When B3 zinc oxide(110) (t_film = 9.7 Å) is calculated with HSE06@PBE, the ionization energy is 7.40 eV. In the lab, ZnO (P63mc) shows an ionisation energy of 7.47 eV (valence band maximum relative to vacuum). We ran r2SCAN+rVV10 on the (0001) surface of Lu2S3 (R-3c) (12.0 Å film) and found that its ionization energy is 7.52 eV. We ran DFT (LDA) on the (11-20) surface of InGaAl3As5 (R3m) (4.1 Å film) and found that its ionization energy is 5.65 eV. When c-boron nitride(110) (t_film = 6.4 Å) is calculated with HSE06@PBE, the ionization energy is 7.51 eV. When a freestanding sheet of Hf3S3Te2Se is calculated with revTPSS, the ionization energy is 5.09 eV. We ran PBE+D3(BJ) on a freestanding sheet of YBiSSe2 (R3m, rhombohedral) (2 ML) (remark: doubtful) and found that its ionization energy is 4.73 eV. We ran DFT (PBEsol) on a freestanding sheet of HfSn3S8 and found that its ionization energy is 6.74 eV. When a freestanding sheet of orthorhombic germanium monosulfide (2 ML) is calculated with HSE06@PBE, the ionization energy is 5.24 eV. As measured, GeS (orthorhombic (GeS-type, Pnma)) has an ionisation energy of 5.7 eV (photoemission). We ran DFT (PBEsol) on ordered In0.75Ga0.25P(010) (Cm, monoclinic) (t_film = 8.2 Å) and found that its ionization energy is 5.27 eV. When In2Ga2AlAs5(11-20) (R3m, rhombohedral) (t_film = 8.4 Å) is calculated with DFT (PBE), the ionization energy is 5.01 eV. When ordered CdS0.5Se0.5(11-20) (R3m, rhombohedral) (t_film = 8.4 Å) is calculated with DFT (PBEsol), the ionization energy is 5.85 eV. We ran PBE0@PBE on KInS2(11-20) (R-3m, rhombohedral) (t_film = 5.9 Å) and found that its ionization energy is 5.68 eV. When the (010) surface of Ba2LaTaO6 (C2/m) (6.0 Å film) is calculated with DFT (PBEsol), the ionization energy is 4.58 eV. We ran DFT (PBE) on the (11-20) surface of GaAlPSb (R3m) (8.2 Å film) and found that its ionization energy is 4.76 eV. We ran DFT (PBEsol) on CsInI2(10-10) (P-3m1, trigonal) (t_film = 13.4 Å) and found that its ionization energy is 5.18 eV. When wurtzite zinc selenide(10-10) (P6_3mc, hexagonal) (t_film = 13.8 Å) is calculated with DFT (PBEsol), the ionization energy is 5.65 eV. When ZnSe (F-43m) is measured, the ionisation energy is 6.7 eV (approximate value).